{"compound": "ordered Mg0.5Zn0.5SiO3", "space_group": "R3, No. 146", "method": "LDA", "mean atomic volume [Å^3/atom]": 8.7}
{"compound": "MoZrPBr", "space_group": "Pmm2, No. 25", "method": "PET-OMAD-S (machine-learned potential)", "mean atomic volume [Å^3/atom]": 18.9}
{"compound": "ordered W0.75Mo0.25S1.5Se0.5", "space_group": "Imm2, No. 44", "system": "+1% (010) biaxial strain", "method": "PBE+D3(BJ)", "mean atomic volume [Å^3/atom]": 18.3}
{"compound": "ordered Sn0.25Si0.75", "space_group": "R3m, No. 160", "system": "under uniaxial strain of -1.5% in the [0001] direction", "method": "GFN1-xTB (tight binding)", "mean atomic volume [Å^3/atom]": 24.0}
{"compound": "PtPdSn8", "space_group": "C222", "system": "+2% uniaxial strain along [100]", "method": "PBEsol", "mean atomic volume [Å^3/atom]": 23.6}
{"compound": "ThCo2H2 (thorium cobalt hydride)", "space_group": "P6/mmm, No. 191", "method": "LDA", "mean atomic volume [Å^3/atom]": 10.6}
{"compound": "ordered SbTe0.5Se0.5", "space_group": "P3m1, No. 156", "system": "+2% (0001) biaxial strain", "method": "PBE+D3(BJ)", "mean atomic volume [Å^3/atom]": 29.3}
{"compound": "β-Li3PO4", "system": "-0.75% (100) biaxial strain", "method": "PET-MAD-S 1.6 (machine-learned potential)", "mean atomic volume [Å^3/atom]": 9.5, "experiment": "unstrained Li3PO4 (Pmn21): volume 9.72 Å³/atom (diffraction)"}